DFT results

- tetragonal HfTaNb₂C₄ (P4/mmm): r2SCAN mean atomic volume 11 Å³/atom
- TiSiO4 (Cmmm): r2SCAN (remark: without LO-TO splitting) highest phonon wavenumber at q = 0 (without LO–TO splitting) 873 1/cm
- orthorhombic NaLi₅S₃ (Imm2): r2SCAN (remark: doubtful) CBM effective mass 0.43 mₑ
- B2 IrAl (Pm3̄m), 5 GPa: PBEsol (remark: without LO-TO splitting) highest phonon wavenumber at q = 0 (without LO–TO splitting) 308 1/cm
- Zn4S3Se (P-43m): Stillinger-Weber (force field) mean atomic volume 21 Å³/atom
- tetragonal AlGaN₂ (P4̄m2): PET-MAD-S 1.6 (machine-learned potential) direction-averaged lattice contribution to the thermal conductivity at room temperature 110.3 W m-1 K-1, 300 K lattice thermal conductivity (LTC) transverse to the c axis 128.3 W m-1 K-1, κL along the c axis at room temperature 74.27 W m-1 K-1, direction-averaged lattice contribution to the thermal conductivity at room temperature with every element isotopically pure 119.6 W m-1 K-1
- monoclinic AlBN₂ (Cm), -0.5% biaxial strain parallel to (001): rev-vdW-DF2 a 5.645 Å, b-axis lattice constant 2.709 Å, unit-cell edge length c 4.857 Å, theoretical density 3.029 g/cm3, mean NN distance 1.589 Å, d_min(Al–first shell) 1.846 Å
- trigonal WMoCGe (P3m1): MACE-MPA-0 (machine-learned potential) ΔEf 0.1 eV atom⁻¹
- rhombohedral ScIn₂GaN₄ (R3̄m): PBEsol theoretical energy band gap 1.1 eV
- tetragonal InGaN₂ (P4̄m2), uniaxial [001] strain of -1.2%: PW91 mean atomic volume 14 Å³/atom
- defect chalcopyrite CdGa₂Se₄: PBEsol (remark: without LO-TO splitting) highest phonon wavenumber at q = 0 (without LO–TO splitting) 253 1/cm [lab value: highest zone-centre phonon = 257 cm⁻¹ (single crystal, room-temperature Raman)]
- cubic AuAgCd₂ (Fm3̄m): PBEsol density of states within about 0.2 eV of the Fermi energy 0.246 states/eV per atom, average Fermi velocity 14.59 10⁵ m/s, arithmetic mean of the Voigt and Reuss shear moduli 18.13 GPa, modulus of elasticity (Hill average) 51.51 GPa, C11 109.0 GPa, C12 107.3 GPa
- tetragonal Al₄P₃As (P4̄m2), fixed Ga₄P₃As cell: PBEsol theoretical direct band gap 1.327 eV
- rock-salt TiN, uniaxial [111] strain of -1%: RPBE resistivity–mean free path product in the basal plane 6.148 10⁻¹⁶ Ω m², ρλ product along [001] 6.051 10⁻¹⁶ Ω m², strain energy 1.235 meV/atom, tension-positive uniaxial stress -4.009 GPa
- trigonal SrMg₂Si₂ (P3̄m1): r2SCAN density of states within about 0.2 eV of the Fermi energy 0.907 states/eV per atom, C11 51.29 GPa, C12 43.44 GPa, C13 34.48 GPa, C33 57.47 GPa, C44 23.01 GPa
- zinc-blende BP (F4̄3m): GW (G0W0 from PBEsol) theoretical direct band gap 4.323 eV [lab value: BP (F-43m): smallest direct gap = 4.25 eV (film, photo- and electroreflectance)]
- rock-salt NaCl (Fm3̄m), 6 GPa: PBE+D3(BJ) mean atomic volume 19 Å³/atom [lab value: NaCl (Fm-3m) at ambient pressure: volume = 22.42 Å³/atom (295 K, diffraction)]
- trigonal SrGaSnH (P3m1), uniaxial [0001] strain of +4.5%: PBE+D3 theoretical energy band gap 0.4 eV
- cubic AgCu₂Ge (Fm3̄m): MS2 theoretical energy band gap 0.0 eV
- fcc Al: r2SCAN θD from the mean sound velocity 528.4 K [lab value: Debye temperature = 394 K (fcc, mean value)]
- gamma′-TaCo₃, uniaxial [001] strain of +2%: PBE density of states within about 0.2 eV of the Fermi energy 1.020 states/eV per atom, average Fermi velocity 2.403 10⁵ m/s, strain energy 3.862 meV/atom, tension-positive uniaxial stress 5.048 GPa
- tetragonal NbRuCo₂ (P4/mmm): PBEsol mean atomic volume 13 Å³/atom
- hcp Ru (P6₃/mmc): LDA (remark: without LO-TO splitting) highest phonon wavenumber at q = 0 (without LO–TO splitting) 270 1/cm
- alpha-Ti (P6₃/mmc), -2.4% biaxial strain parallel to (0001): PET-OMAD-S (machine-learned potential) lowest Γ-point phonon frequency excluding acoustic modes (imaginary reported as negative) 116.0 1/cm